DFT results

r2SCAN run on SrLa2Fe6Si6 (space group I4/mmm) finished: formation energy from the elements = -0.40 eV atom⁻¹
r2SCAN run on K2NaCrH6 (space group Fm-3m) finished: formation energy from the elements = -0.31 eV atom⁻¹
r2SCAN run on Ni13Rh2 (space group P-1) finished: formation energy from the elements = 0.01 eV atom⁻¹
r2SCAN run on Zr5Sn3 (space group P6_3/mcm) finished: formation energy from the elements = -0.63 eV atom⁻¹; vs experimental value: formation enthalpy = -570 kJ/mol
r2SCAN run on Ba7H12F2 (space group P-6) finished: formation energy from the elements = -1.09 eV atom⁻¹
r2SCAN run on Ag4Zn5 (space group I4/mmm) finished: formation energy from the elements = -0.03 eV atom⁻¹
r²SCAN+rVV10 run on BaPb4Te5 (space group Immm) finished: formation energy from the elements = -0.79 eV atom⁻¹
r²SCAN+U+rVV10 run on K2MnBr5 (space group I4mm) finished: formation energy from the elements = -1.42 eV atom⁻¹
r2SCAN run on Lu2NiSn6 (space group Cmmm) finished: formation energy from the elements = -0.39 eV atom⁻¹
r2SCAN run on Na5Pr4Ge4O16F (space group I-4) finished: formation energy from the elements = -2.61 eV atom⁻¹
r²SCAN+rVV10 run on Rb2Ag2MgCl6 (space group R-3m) finished: formation energy from the elements = -1.62 eV atom⁻¹
r2SCAN run on Y2ScPtGa3Ge2 (space group Amm2) finished: formation energy from the elements = -0.88 eV atom⁻¹
r²SCAN+rVV10 run on C26H24Cl6N2O2Pt (space group P-1) finished: formation energy from the elements = -0.24 eV atom⁻¹
r2SCAN run on Pt4In (space group I4/m) finished: formation energy from the elements = -0.28 eV atom⁻¹
r2SCAN run on Mg3CrN3 (space group Cmcm) finished: formation energy from the elements = -0.82 eV atom⁻¹
r2SCAN run on YPd2P2 (space group P4/nmm) finished: formation energy from the elements = -0.95 eV atom⁻¹
r²SCAN+rVV10 run on C12H16N2O4S (space group C2) finished: formation energy from the elements = -0.34 eV atom⁻¹
r²SCAN+rVV10 run on TlRe3Se4Cl2 (space group P-1) finished: formation energy from the elements = -0.73 eV atom⁻¹
r2SCAN run on Ba2RhPd3Ge4 (space group P-4m2) finished: formation energy from the elements = -0.67 eV atom⁻¹
r2SCAN run on Y3TaB7 (space group Cmcm) finished: formation energy from the elements = -0.66 eV atom⁻¹
r2SCAN run on Gd3NiGa5 (space group P-62m) finished: formation energy from the elements = -0.68 eV atom⁻¹
r²SCAN+rVV10 run on Ca3RhBi3 (space group C2/m) finished: formation energy from the elements = -0.75 eV atom⁻¹
r²SCAN+rVV10 run on Y3BSe6 (space group Cmc2_1) finished: formation energy from the elements = -1.63 eV atom⁻¹
r2SCAN run on Zr6Bi2Sb (space group P-62m) finished: formation energy from the elements = -0.49 eV atom⁻¹